Computed values

[DFT-PBE] KGe₂Br₅ in I4/mcm: volume per atom = 32.6 Å³ per atom
[DFT-PBEsol] Sc3YIn2Ga3N9 in P31m, -3% uniaxial strain along [1-100], other dimensions held: me* = 0.53 mₑ
[DFT-PBEsol] β-iron monoboride, (001) plane strained biaxially by +1%: density of states within about 0.2 eV of the Fermi energy = 0.813 states/eV per atom, degree of spin polarisation around EF = -71.82 %, maximum local spin moment = 1.241 Bohr magnetons; vs experiment: unstrained FeB (Pnma): ordered moment = 1.1 μB (for Fe, 4 K, magnetisation)
[DFT-PBEsol] dicalcium ruthenate in Cmce, (001) plane strained biaxially by -2% (remark: doubtful): energy difference ΔE with respect to the unstrained lattice = 7.421 meV per atom, average in-plane stress (tensile positive) = -4.660 GPa
[DFT (LDA)] MnFeCo4Ni2 in P3m1, -2% biaxial strain in the (0001) plane: density of states within about 0.2 eV of the Fermi energy = 1.352 states/eV per atom, degree of spin polarisation around EF = -11.59 %, maximum local spin moment = 1.848 Bohr magnetons
[DFT (r2SCAN)] Hf₂Sn₂S₇Te in Cm, at 2 GPa: cell length a = 12.71 Å, unit-cell parameter b = 7.366 Å, unit-cell parameter c = 7.302 Å, density = 5.537 g cm⁻³, average nearest-neighbor distance = 2.549 Å, shortest Te–neighbor distance in the first coordination shell = 2.807 Å
[TPSS] La2ScFeO6 in P4/mmm: density of states within about 0.2 eV of the Fermi energy = 0.417 states/eV per atom, degree of spin polarisation around EF = -79.44 %
[PBE+D3] ordered AlP₀.₅As₀.₅ in R3m: me* = 0.32 mₑ
[WC] AuCu3-type YTl3 in Pm-3m: ΔHf = -0.32 eV/atom
[PW91] CaB2PtO6 in R-3: harmonic mean of the directional hole effective masses = 2.323 mₑ
[DFT-PBEsol] K₄BiPCl₁₂ in R3̄m: harmonic mean of the directional hole effective masses = 1.984 mₑ
[DFT-PBE] NiCu in R3̄m: volume per atom = 11.4 Å³ per atom